Simulation summary

Within HSE06, tetragonal Cs1 F2 (I4/mmm) (sheared by +1.8% between the [110] and [001] axes) is found to have a calculated band-gap energy of 0.00 eV.
monoclinic Al7 As1 In1 N5 P2 (Pm) (uniaxially strained by +2% along [010]) was studied in sX-LDA, where its calculated band-gap energy equals 0.19 eV.
hexagonal Al1 As1 H1 Na1 (P63mc) was studied in CAM-B3LYP, where its calculated band-gap energy equals 5.47 eV.
Within rVV10, rhombohedral Cd1 S3 Sn1 (R-3) (at the lattice parameters of ZnSnS3) is found to have a calculated band-gap energy of 0.35 eV.
As measured, As2 Se1 Te2 (amorphous) has an optical gap of 0.89 eV (optical absorption edge). rhombohedral As2 Se1 Te2 (R-3m) was studied in LDA, where its calculated band-gap energy equals 0.33 eV.
La2AgGa3 (Cm) was studied in HSE06, where its calculated band-gap energy equals 0.00 eV.
Ta2Nb2AsN3 (Pmm2) (+1.6% biaxial strain in the (001) plane) was studied in HSE06, where its calculated band-gap energy equals 0.48 eV.
In the lab, unstrained GaN (cubic, F-43m) shows a band gap of 3.3 eV. Within PBEsol, zinc-blende GaN (sheared by +3% between the [110] and [001] axes) is found to have a calculated band-gap energy of 1.61 eV.
Within HSE06, tetragonal Ca1 Ge3 Mg4 (P4/mmm) is found to have a calculated band-gap energy of 0.00 eV.
rhombohedral Al2 Ga3 N4 P1 (R3m) (+0.5% biaxial strain parallel to (10-10)) was studied in HSE06, where its calculated band-gap energy equals 0.00 eV.
hexagonal Ag5 Sr1 (P6/mmm) (+1.5% biaxial strain parallel to (11-20)) was studied in optB88-vdW, where its calculated band-gap energy equals 0.00 eV.
tetragonal ordered Sn0.75Ge0.25O2 (P-4m2) (-2% biaxial strain parallel to (110)) was studied in HSE06, where its calculated band-gap energy equals 3.00 eV.
PtIrSi (P4/nmm) was studied in PBEsol, where its calculated band-gap energy equals 0.00 eV.
Within AM05, trigonal Al4 Ga2 N5 P1 (P3m1) (+1.5% biaxial strain parallel to (11-20)) is found to have a calculated band-gap energy of 0.00 eV.
SrMg2AuGa (I4mm) was studied in MS2, where its calculated band-gap energy equals 0.00 eV.
orthorhombic O3 Sr2 Zn1 (Pnma) was studied in r2SCAN50, where its calculated band-gap energy equals 7.56 eV.
In experiments on unstrained ZnS (2H, P63mc), the band gap is 3.91 eV (2 K, gap at Gamma). hexagonal ZnS (sheared by +2.25% between the [1-100] and [0001] axes) was studied in HSE06, where its calculated band-gap energy equals 3.32 eV.
Within HSE06, InGaAlP3 (Cm) (on the lattice of InGaAlAs3) is found to have a calculated band-gap energy of 1.72 eV.
Within WC, orthorhombic Nb2 Pd3 (Immm) (uniaxially strained by -1.5% along [010]) is found to have a calculated band-gap energy of 0.00 eV.
Sr2CaRuSe6 (I4/m) was studied in HSE06 (remark: doubtful), where its calculated band-gap energy equals 0.92 eV.
monoclinic Cr1 V4 W1 (P2/m) was studied in HSE12s, where its calculated band-gap energy equals 0.00 eV.
Within HSE06, tetragonal Mo1 Pd1 Zn2 (P4/mmm) is found to have a calculated band-gap energy of 0.00 eV.
monoclinic ordered BiSbS0.5Se0.5Te2 (Cm) (uniaxial ε_[001] = +2%, ε⊥ = 0) was studied in DD-r2SCANH, where its calculated band-gap energy equals 0.69 eV.
hexagonal O2 Rb1 Sc1 (P63/mmc) (uniaxially strained by -1% along [1-100]) was studied in HSE06, where its calculated band-gap energy equals 5.05 eV.
In experiments on SnTiO3 (R-3), the band gap is 1.82 eV (powder, diffuse reflectance). tetragonal perovskite SnTiO3 was studied in vdW-DF2, where its calculated band-gap energy equals 1.42 eV.
Within WC, rhombohedral Cl6 Na2 Pb1 Sn1 (R3) is found to have a calculated band-gap energy of 3.25 eV.
tetragonal ordered LiSn0.5Ge0.5S2 (I-42m) was studied in OFR2, where its calculated band-gap energy equals 1.79 eV.
Within HSE06, triclinic Cd4 Hg2 S4 Se1 Te1 (P1) is found to have a calculated band-gap energy of 1.07 eV.
Within r2SCAN, orthorhombic Mo1 Ta1 W4 (Cmm2) is found to have a calculated band-gap energy of 0.00 eV.
cubic Co1 In4 Ni3 (Im-3m) was studied in HSE12, where its calculated band-gap energy equals 0.00 eV.
orthorhombic ordered GaP0.8Sb0.2 (Imm2) was studied in HSE06, where its calculated band-gap energy equals 1.40 eV.
Within HISS, tetragonal Ag1 Ni4 Zn5 (P4/mmm) is found to have a calculated band-gap energy of 0.00 eV.